Simulation summary

## InVTe$_4$ in P$\bar{6}$m2, No. 187
PBE+D3(BJ) results
remark: doubtful
E$_f$: -0.07 eV/atom

## CrSe$_2$ (chromium diselenide) in Fd$\bar{3}$m, No. 227
LDA results
remark: doubtful: it includes the strain energy of another functional's geometry
E$_f$: -0.33 eV/atom

## HfTiTaN$_3$ in P3m1, No. 156
LDA results
near-Fermi-level density of states (DOS, window half-width ≈ 0.4 eV): 0.376 states/eV per atom

## LaLuTa$_2$O$_8$ in C2, No. 5
PBE results
volume: 13.0 Å³ per atom

## SrPd$_2$P$_2$ in I4/mmm, No. 139
r2SCAN results
mass density: 6.818 g/cm^3
nearest-neighbor distance averaged over all atoms: 2.532 Å
a-axis length: 4.249 Å
unit-cell edge length c: 9.778 Å
⟨d⟩ from the P site to its 5 NNs: 2.451 Å
experiment: a = 4.241, c = 9.719 Å (diffraction)

## Pt$_6$Ge$_2$Si in P$\bar{6}$2m, No. 189, +2% uniaxial strain along [1-100]
PBEsol results
calculated band-gap energy: 0.00 eV

## CdZnTe$_2$ in P3m1, No. 156
PBE0 results
calculated band-gap energy: 2.12 eV

## CaPbTi$_2$O$_6$ in Pmm2, No. 25
PBE+U results
remark: doubtful: it relaxed to a cell whose proportions differ from the given one's by over 8%
electron band mass: 0.79 m0

## CdMnSSe in R3m, No. 160, +2% biaxial strain in the (0001) plane
r2SCAN results
calculated band-gap energy: 0.57 eV

## Fe$_3$CoMn$_3$ in Cm, No. 8
LDA results
remark: doubtful
near-Fermi-level density of states (DOS, window half-width ≈ 0.2 eV): 1.514 states/eV per atom

## TaW$_3$C$_2$ in P6$_3$/mmc, No. 194, at 12 GPa
PBEsol results
change in cell volume: -3.592 %

## Ba2SrTi3O9 in P4mm
r2SCAN results
E$_f$: -3.42 eV/atom

## WO3 in Cmcm, +3.6% uniaxial strain along [001]
r2SCAN results
remark: doubtful
harmonic average of the effective mass of holes over crystal directions: 1.677 m0
strain energy: 21.17 meV per atom

## SnBiVTe4 in R3m
PBEsol results
near-Fermi-level density of states (DOS, window half-width ≈ 0.2 eV): 0.485 states/eV per atom
spin polarization around the Fermi energy: 85.89 %
maximum local spin moment: 2.691 Bohr magnetons

## Cd3Sn2MgSe6 in P4mm
rVV10 results
mass density: 5.190 g/cm^3
nearest-neighbor distance averaged over all atoms: 2.794 Å
a-axis length: 5.298 Å
unit-cell edge length c: 12.23 Å
⟨d⟩ from the Se site to its 4 NNs: 2.803 Å

## In2TeSe, sheet
LDA results
remark: doubtful
CBM depth below vacuum: 4.59 eV

## SnV$_4$Ge$_5$ in I$\bar{4}$, No. 82
PBEsol results
volume: 17.7 Å³ per atom

## MnP-type PdSi in Pnma
PBEsol results
mass density: 7.680 g/cm^3
nearest-neighbor distance averaged over all atoms: 2.431 Å
a-axis length: 5.544 Å
lattice constant b: 3.448 Å
unit-cell edge length c: 6.086 Å
⟨d⟩ from the Pd site to its 10 NNs: 2.650 Å
experiment: density = 7.693 g/cm³ (MnP type, X-ray density), a = 5.617, b = 3.391, c = 6.153 Å (diffraction, on the paper's own axes)

## Al$_2$GaBNSb$_3$ in Amm2, No. 38
SevenNet-0 (machine-learned potential) results
E$_f$: -0.04 eV/atom

## Ba$_2$YTaF$_{12}$ in C222, No. 21, +1% uniaxial strain along [010]
PBEsol results
longest Ba bond length in the first coordination shell: 3.097 Å
average strain perpendicular to the loading direction: -0.495 %

## BiInSe$_2$Te in R3m, No. 160
PBE+D3(BJ) results
volume: 28.5 Å³ per atom

## CrTiN2 in P4/mmm, on the lattice of CrZrN2
PBEsol results
nearest-neighbor distance averaged over all atoms: 2.177 Å
⟨d⟩ from the Ti site to its 6 NNs: 2.193 Å

## Cu$_2$InAlO$_4$ in P$\bar{3}$m1, No. 164
rSCAN results
calculated smallest direct gap: 1.621 eV

## Sn$_4$S$_2$SeTe in Pm, No. 6
rev-vdW-DF2 results
electron band mass: 0.22 m0

## Si$_5$GeN$_8$ in Pm, No. 6, -1.5% uniaxial strain along [100]
PBEsol results
a-axis length: 7.581 Å
lattice constant b: 2.954 Å
unit-cell edge length c: 7.739 Å
mass density: 3.569 g/cm^3
nearest-neighbor distance averaged over all atoms: 1.744 Å
shortest N–neighbor distance in the first coordination shell: 1.725 Å

## Zn$_3$S$_2$Se in P3m1, No. 156, +4.5% biaxial strain in the (0001) plane
r2SCAN results
calculated band-gap energy: 1.88 eV

## SiGe in P3m1, No. 156, +1% uniaxial strain along [1-100], other dimensions held
HSE06@PBE results
calculated band-gap energy: 0.84 eV
experiment: Si0.5Ge0.5 (alloy, amorphous): optical gap = 1.45 eV (film, hydrogenated a-Si,Ge:H, about 50 at.% Ge, glow discharge, Tauc plot)

## PtCoOSe in R3m, No. 160, +1.6% biaxial strain in the (0001) plane
PBEsol results
remark: doubtful
near-Fermi-level density of states (DOS, window half-width ≈ 0.2 eV): 0.407 states/eV per atom

## ZrNbC2 in R-3m, +1.5% uniaxial strain along [0001]
SCAN results
density of states at the Fermi level: 0.322 states/eV per atom
mean carrier speed at the Fermi energy: 7.031 10⁵ m/s

## SbNbO4 in Cmmm
PBEsol results
electron band mass: 0.23 m0

## full-Heusler Li$_2$NaSb
PET-OMAD-S+D3(BJ) (machine-learned potential) results
E$_f$: -0.66 eV/atom

## MnFe$_2$PtNi$_{12}$ in R$\bar{3}$m, No. 166
optB88-vdW results
near-Fermi-level density of states (DOS, window half-width ≈ 0.4 eV): 1.105 states/eV per atom
spin polarization around the Fermi energy: -41.01 %
maximum local spin moment: 3.048 Bohr magnetons